Simulation summary

Formula & Space group & Case & Functional & Remark & Result & experimental value \\
\hline
Al$_{2}$Ga$_{4}$P$_{3}$Sb$_{3}$ & P$\bar{4}$m2 & P-4m2 order with 44% unlike pairs & DFT (PBE) & - & average volume per atom 25.1 Å^3/atom & - \\
InAl$_{5}$Sb$_{6}$ & P31m & -2% biaxial strain in the (0001) plane & DFT-LDA & doubtful & total (electronic + ionic) dielectric constant 13.2 & - \\
FeNi & C2/m & -1.5% biaxial strain in the (100) plane & DFT (PBEsol) & - & electronic density of states near the Fermi level (within about 0.2 eV) 0.872 states/eV per atom; Fermi velocity averaged over the Fermi surface 3.011 10⁵ m/s; spin polarization near the Fermi level -61.36 %; maximum local spin moment 2.631 Bohr magnetons & unstrained FeNi (alloy, Fm-3m): ordered moment = 2.6 μB (for Fe, neutron diffuse scattering) \\
Mg3Ti2O7 & Cmc21 & - & mBJ & doubtful & CBM effective mass 2.37 m₀ & - \\
tetragonal TaNaO$_{3}$ & - & - & BLYP & - & CBM effective mass 0.43 m₀ & - \\
ScAl$_{2}$N$_{3}$ & P3m1 & +3% uniaxial strain along [1-100] & vdW-DF2 & - & computed min. direct gap 3.125 eV & - \\
B$_{2}$NP & P$\bar{6}$m2 & - & TASK & - & computed min. direct gap 0.307 eV & - \\
cubic AgRb$_{2}$SbCl$_{6}$ & - & -2.4% biaxial strain in the (111) plane & r²SCAN+D3(BJ) & - & computed min. direct gap 2.594 eV & - \\
Cd$_{3}$S$_{2}$Se & P3m1 & - & DFT (PBEsol) & - & hole effective mass (harmonic mean over directions) 0.255 m₀ & - \\
NiCo$_{3}$Fe & Cm & -0.75% biaxial strain in the (001) plane & EAM (force field) & - & average volume per atom 11.1 Å^3/atom & - \\
VSe$_{2}$ & - & 2D sheet & DFT-LDA & - & lowest ω$_{opt}$(Γ) (< 0 if imaginary) 145.6 cm^-1 & - \\
Ni$_{3}$Ag$_{2}$ & R$\bar{3}$m & - & MACE-MPA-0 (machine-learned potential) & - & c$_{44}$ 30.86 GPa; Poisson's ratio ν$_{H}$ in the Hill approximation 0.349; speed of sound (longitudinal, polycrystalline) 4.553 km/s; aggregate shear-wave velocity V$_{S}$ 2.192 km/s; θ$_{D}$ from elastic constants 305.7 K & - \\
WSe$_{3}$ & P6/mmm & - & DFT (PBE) & - & ρ 5.322 g/cm³; average nearest-neighbor distance 2.478 Å; cell parameter a 9.611 Å; length of lattice vector c 4.924 Å; avg. NN distance at the Se site (2 neighbors) 2.484 Å & - \\
SnInLu & Imma & - & PET-OMAD-S (machine-learned potential) & - & formation energy -0.27 eV atom⁻¹ & - \\
Al$_{7}$Ga$_{6}$Mn$_{4}$Ge$_{4}$ & F$\bar{4}$3m & - & DFT (PBE) & - & average volume per atom 15.9 Å^3/atom & - \\
cubic CdS & F$\bar{4}$3m & - & PET-OMat-S (machine-learned potential) & - & speed of sound (longitudinal, polycrystalline) 4.133 km/s; aggregate shear-wave velocity V$_{S}$ 2.011 km/s; θ$_{D}$ from elastic constants 226.7 K & CdS (P63mc): longitudinal speed of sound = 4.5 km/s (300 K); CdS (hexagonal, class 6mm, P63mc): transverse speed of sound = 1800 m/s (piezoelectrically stiffened shear mode v4D); CdS (wurtzite, P63mc): Debye temperature = 219 K (0 K) \\
ordered In$_{0.5}$Al$_{0.5}$Sb & I$\bar{4}$2d & +1% biaxial strain in the (001) plane & DFT (PBEsol) & - & ΔE vs. the undeformed cell 1.330 meV per atom; half-trace of the in-plane stress tensor (compression negative) 0.666 GPa & - \\
HfMoN2 & P-3m1 & - & revTPSS & doubtful: it includes the strain energy of another functional's geometry & formation energy -0.92 eV atom⁻¹ & - \\
Pd$_{2}$BaPAs & P4/mmm & +2% biaxial strain in the (001) plane & DFT (PBEsol) & - & average volume per atom 21.2 Å^3/atom & - \\
ordered Al$_{2}$Mg$_{0.5}$Zn$_{0.5}$O$_{4}$ & F$\bar{4}$3m & +2% biaxial strain in the (111) plane, other dimensions held & SevenNet-l3i5 (machine-learned potential) & - & ΔE vs. the undeformed cell 10.74 meV per atom; half-trace of the in-plane stress tensor (compression negative) 8.452 GPa & - \\
LiC & Immm & +3% biaxial strain in the (010) plane & DFT (PBEsol) & - & average volume per atom 12.0 Å^3/atom & unstrained LiC (Immm): volume = 11.99 Å³/atom (diffraction) \\
L12 Pt3Mn & Pm-3m & spins alternating (001) planes & DFT (PBEsol) & - & electronic density of states near the Fermi level (within about 0.4 eV) 0.905 states/eV per atom; maximum local spin moment 3.777 Bohr magnetons & Pt3Mn (Cu3Au type, Pm-3m): ordered moment = 3.6 μB (for Mn, 77 K, neutron diffraction and magnetization) \\
periclase (MgO) & - & +3% biaxial strain in the (111) plane & LAK & - & ΔE vs. the undeformed cell 19.58 meV per atom; half-trace of the in-plane stress tensor (compression negative) 11.45 GPa & - \\
BaSrZr2O6 & Amm2 & +2.4% biaxial strain in the (001) plane & DFT (PBEsol) & doubtful & hole effective mass (harmonic mean over directions) 1.290 m₀ & - \\